Computed values

| crystal | space group | case | method | remark | result | expt. |
|---|---|---|---|---|---|---|
| CrCo7 | P4/mmm | +3% biaxial strain in the (001) plane, other dimensions held | DFT (PBEsol) | doubtful | net spin moment 0.97 μB/atom | - |
| monoclinic In$_{8}$Sn$_{3}$ intermetallic | C2/m, monoclinic | - | mBEEF | doubtful: the k-mesh, or the interpolation on it, may be too coarse | DOS within ~0.4 eV of E$_{F}$ 0.416 states/eV per atom | - |
| 3R-WS$_{2}$ | - | - | vdW-DF2 | - | Hill-averaged shear modulus G$_{H}$ 28.59 GPa; aggregate Young's modulus Y (VRH) 71.93 GPa; energy difference ΔE with respect to the trigonal prismatic 2H phase -1.50 meV atom⁻¹; Poisson's ratio (Hill) 0.258 | WS2 (P63/mmc): Young's modulus = 302.4 GPa (monolayer) |
| CuCd2GaS4 | I-42m | -0.5% uniaxial strain along [001] | GLLB-SC | - | reciprocal of the direction-averaged inverse hole effective mass 0.777 m_0 | - |
| In5AlAs4Sb2 | P3m1 | - | DFT-LDA | - | average volume per atom 28.9 Å^3/atom | - |
| monoclinic aluminum gallium sulfide Al$_{2}$GaS$_{3}$ | C2/m, monoclinic | - | DFT (r2SCAN) | - | computed E$_{g}$ 2.14 eV | - |
| monoclinic Ag$_{3}$CoCu$_{6}$Al$_{2}$ intermetallic | Cm, monoclinic | lattice fixed to that of Ru$_{3}$CoCu$_{6}$Al$_{2}$ | HSE03 | - | net spin moment 0.17 μB/atom | - |
| orthorhombic LaPt$_{4}$In intermetallic | Cmmm, orthorhombic | - | DFT (r2SCAN) | - | enthalpy of formation -0.90 eV/atom | - |
| orthorhombic barium cadmium copper oxide BaCdCu$_{4}$O$_{6}$ | Pmm2, orthorhombic | - | SevenNet-0 (machine-learned potential) | - | average volume per atom 14.0 Å^3/atom | - |
| orthorhombic As1 Lu6 S4 | Cmcm, orthorhombic | - | DFT (r2SCAN) | - | average volume per atom 20.5 Å^3/atom | - |
| orthorhombic Co$_{3}$Pd$_{5}$ intermetallic | Pmm2, orthorhombic | - | SevenNet-0 (machine-learned potential) | - | lowest zone-centre optic mode frequency (negative when imaginary) 54.30 1/cm | - |
| corundum-type V2O3 | R-3c | at 6 GPa | SCAN+rVV10 | - | net spin moment 0.80 μB/atom | - |
| NaTlO | Pmmn | - | B3LYP | - | computed E$_{g}$ 1.48 eV | - |
| rhombohedral Mn6 S1 Te5 | R32, rhombohedral | - | PBEsol+SOC | not the ground state | DOS within ~0.4 eV of E$_{F}$ 0.928 states/eV per atom; maximum spin magnetic moment on a single atom 3.382 Bohr magnetons; maximum absolute local orbital moment 0.037 Bohr magnetons | - |
| hexagonal Hf$_{2}$Rh$_{2}$GaAl intermetallic | P-6m2, hexagonal | - | LAK | - | DOS within ~0.2 eV of E$_{F}$ 0.562 states/eV per atom | - |
| Tl6AlGaPtO8 | F-43m | - | B3PW91 | - | computed smallest valence-to-conduction band gap at the same k-point 2.024 eV | - |
| trigonal Pb5 S1 Te5 Zn1 | P3m1, trigonal | - | PBEsol+U | - | average volume per atom 38.7 Å^3/atom | - |
| hexagonal Xe | P6$_{3}$/mmc, hexagonal | - | HSE06+BSE | - | binding energy of the first direct exciton 1.591 eV; lowest optically allowed excitonic transition energy 5.789 eV; lowest photon energy hν with α ≥ 10 μm⁻¹ 5.566 eV; reflectance at 589 nm 5.367 %; index of refraction n for 589 nm light 1.603 | Xe (solid, Fm-3m): exciton binding energy = 1.02 eV (depends on the exciton model applied), refractive index = 1.49 (at 488 nm, 60 K) |
| YBiS | P4/nmm | - | DFT (PBEsol) | - | transverse wave speed c$_{T}$ in a polycrystalline solid 2.210 km s⁻¹; elastic-constant Debye temperature T$_{D}$ 251.8 K | - |
| ScGa | Pnma | - | DFT (r2SCAN) | - | average volume per atom 19.8 Å^3/atom | ScGa (Cmcm): volume = 19.98 Å³/atom (diffraction) |
| cubic VRu$_{3}$ intermetallic | Pm-3m, cubic | - | hybrid DFT (HSE06) | - | DOS within ~0.2 eV of E$_{F}$ 0.853 states/eV per atom; mean carrier speed at the Fermi energy 5.868 10⁵ m/s; Hill-averaged shear modulus G$_{H}$ 166.8 GPa; aggregate Young's modulus Y (VRH) 426.9 GPa; c$_{11}$ 483.1 GPa; c$_{12}$ 241.9 GPa | - |
| triclinic C$_{10}$H$_{14}$O$_{4}$Pt | P-1, triclinic | P = 4 GPa | rev-vdW-DF2 | doubtful | reciprocal of the direction-averaged inverse hole effective mass 1.420 m_0 | - |
| UBi2 | Pnma | - | MACE-MPA-0 (machine-learned potential) | - | enthalpy of formation 0.06 eV/atom | UBi2 (P4/nmm): formation enthalpy = -102 kJ/mol (298 K) |
| IrPd7 | Fm-3m | - | SevenNet-l3i5 (machine-learned potential) | - | enthalpy of formation 0.08 eV/atom | - |